Calculated properties

Compound & Symmetry & System & measured & Theory & Remark & Result \\
\hline
ordered W0.75Mo0.25S2 & Pmm2 & neutral S-on-W antisite defect (S_W) (site 1 of 3), supercell of 24 atoms & W0.75Mo0.25S2 (alloy, P63/mmc): optical gap = 1.9 eV (1 layer, reflectance contrast at room temperature) & HSE06@PBE & doubtful & computed widest band gap in the vicinity of the Fermi level 0.633 eV \\
CaF2 (calcium fluoride) & I4/mmm & neutral Ca vacancy defect (Vac_Ca), (001)-oriented, in-plane biaxial strain of +1%, supercell size 24 atoms & undoped CaF2 (Fm-3m): band gap = 11.8 eV & DFT (PBE) & - & computed widest band gap in the vicinity of the Fermi level 7.202 eV; computed E_LUMO − E_HOMO 0.000 eV \\
GaAl4As3Sb2 & Cm & neutral As-on-Al antisite defect (As_Al) (site 2 of 4), supercell of 30 atoms & - & HSE06@PBE & - & computed widest band gap in the vicinity of the Fermi level 1.006 eV; computed E_LUMO − E_HOMO 1.006 eV \\
monoclinic zirconia & - & F substituting for O (F_O) (3-fold site), 1-in-16 replacement & undoped ZrO2 (P21/c): band gap = 5.5 eV & r2SCAN+rVV10 & - & computed widest band gap in the vicinity of the Fermi level 4.131 eV; computed E_LUMO − E_HOMO 0.000 eV \\